Q: What does LDA give for ZrTi5CrN7 (R3m)?
A: The magnetic moment per atom is 0.15 μB/atom.

Task: estimate the r2SCAN+D3(BJ) result for ReSeTe (P63mc).
Answer: electronic DOS in a window of about ±0.2 eV centered on the Fermi energy 0.856 states/eV per atom

Task: estimate the RPA@r2SCAN result for HfTeSe4 (C2/m).
Answer: formation energy from the elements -0.70 eV per atom

Task: estimate the PBEsol result for YAgS2 (Amm2).
Answer: formation energy from the elements -1.32 eV per atom

Q: What does r2SCAN+D3(BJ) give for SiS (Cmc21) (remark: doubtful: the cells may differ in a second way, such as a distortion that only some of them made, so their differences needn't come from the stated change)?
A: The calculated lowest direct bandgap is 0.330 eV.

Task: estimate the EAM (force field) result for Pd5Cu2 (C2/m).
Answer: bulk modulus 176 GPa

Q: What does r²SCAN give for Bi2O3 (P-421c) (+0.5% uniaxial strain along [110])?
A: The average volume per atom is 17.4 Å^3/atom.
When unstrained Bi2O3 (P-421c) is measured, the volume is 16.91 Å³/atom (diffraction).

Q: What does PBEsol+DMFT give for Co3Ru4Mo (Cmm2) (under 1.5 GPa)?
A: The calculated Eg is 0.00 eV.

Q: What does LDA give for C2H18CdN2O12S2 (P-1)?
A: The me* is 1.07 m₀.

Task: estimate the HSE06 result for RhHf3 (Pm-3n).
Answer: calculated Eg 0.00 eV

Q: What does GW (G₀W₀@HSE06) give for C3H5NTe2 (P-1)?
A: The calculated Eg is 4.02 eV.

Q: What does PBEsol give for NiGe4 (P3121) (+2% biaxial strain in the (0001) plane)?
A: The average volume per atom is 16.8 Å^3/atom.

Q: What does r2SCAN+rVV10 give for molybdenum (Im-3m) (-1.2% uniaxial strain parallel to [001])?
A: The average volume per atom is 15.5 Å^3/atom.
Experimentally, unstrained Mo (Im-3m) has a volume of 15.59 Å³/atom (diffraction).

Q: What does rSCAN give for InZr3N (Pm-3m) (-1% uniaxial strain parallel to [001])?
A: The calculated Eg is 0.00 eV.

Q: What does r²SCAN give for ordered TlBr0.8I0.2 (C2/m)?
A: The lattice parameter a is 15.80 Å, the b lattice parameter is 4.783 Å, the unit-cell parameter c is 11.68 Å, the calculated density is 6.343 g/cm³, the mean NN distance is 3.341 Å and the conventional unit-cell parameter β is 119.4 °.

Task: estimate the HSE06 result for GaCdLa (P63/mmc).
Answer: lowest optical-branch frequency at the BZ center (negative for an imaginary mode) -134.1 cm-1

Task: estimate the GFN1-xTB (tight binding) result for Nb3ZrSe8 (R-3m) (under biaxial strain of -1.2% in the (0001) plane) (remark: doubtful: it relaxed to a cell whose proportions differ from the given one's by over 8%).
Answer: electronic DOS in a window of about ±0.4 eV centered on the Fermi energy 1.033 states/eV per atom, strain-induced change in total energy 0.681 meV per atom and avg. in-plane stress (+ = tension) -0.766 GPa

Q: What does LAK give for Ta2ScLuO8 (P2) (remark: doubtful)?
A: The me* is 1.83 m₀.

Task: estimate the MACE-MPA-0 (machine-learned potential) result for Al3Co3Ti2 (P4mm).
Answer: Hill-averaged shear modulus GH 68.38 GPa, polycrystalline Young's modulus (Hill) 176.2 GPa, c11 203.2 GPa, c12 107.2 GPa, c13 110.4 GPa and c33 186.8 GPa

Q: What does r²SCAN give for B8N3As4Sb (P3m1)?
A: The average volume per atom is 11.4 Å^3/atom.

Q: What does TASK give for RuLaBa2O6 (R-3) (-0.8% uniaxial strain parallel to [1-100])?
A: The highest spin magnetic moment among all atomic sites is 2.176 μB.
In experiments on unstrained RuLaBa2O6 (P-1), the ordered moment is 1.96 μB (powder, for Ru, neutron diffraction).

Q: What does PBEsol give for BeMnS2 (I-42d) (at 3 GPa)?
A: The calculated Eg is 1.54 eV.

Task: estimate the TPSS result for Sc3InO6 (Cm).
Answer: reciprocal of the direction-averaged inverse hole effective mass 2.685 m₀

Task: estimate the r2SCAN+SOC result for Gd2Pd6In (P-3m1).
Answer: magnetic moment per atom 1.59 μB/atom

Q: What does r²SCAN give for InAu6Sr2 (Fm-3m)?
A: The calculated density is 11.35 g/cm³, the mean NN distance is 2.865 Å, the lattice parameter a is 9.514 Å and the ⟨dNN⟩ (In site, 6-fold coordination) is 2.718 Å.

Task: estimate the HSE06 result for TlAgPtF6 (P312).
Answer: me* 1.42 m₀

Q: What does PBEsol give for SrScPt2Ga2 (P-3m1)?
A: The electronic DOS in a window of about ±0.2 eV centered on the Fermi energy is 0.575 states/eV per atom, the Hill-averaged shear modulus GH is 30.10 GPa, the polycrystalline Young's modulus (Hill) is 80.90 GPa, the c11 is 171.8 GPa, the c12 is 101.8 GPa and the c13 is 47.36 GPa.

Q: What does r²SCAN give for GeBi2Se4 (I-4m2)?
A: The formation energy from the elements is -0.23 eV per atom.

Task: estimate the r²SCAN result for Pb2Ta (Fddd) (+3% uniaxial strain parallel to [010]).
Answer: average volume per atom 24.5 Å^3/atom

Q: What does r²SCAN give for W2Co2NiRh (C2) (-1.6% biaxial strain in the (001) plane)?
A: The electronic DOS in a window of about ±0.2 eV centered on the Fermi energy is 0.947 states/eV per atom and the avg. in-plane stress (+ = tension) is -9.829 GPa.

Q: What does r2SCAN+D3(BJ) give for TiAg2Cl6 (R-3) (keeping the Ag2ZrCl6 lattice)?
A: The Hill-averaged shear modulus GH is 5.93 GPa, the polycrystalline Young's modulus (Hill) is 15.65 GPa, the c11 is 20.82 GPa, the c12 is 11.79 GPa and the c13 is 8.34 GPa.

Task: estimate the PBEsol result for hafnium monoxide (P-62m).
Answer: average volume per atom 12.2 Å^3/atom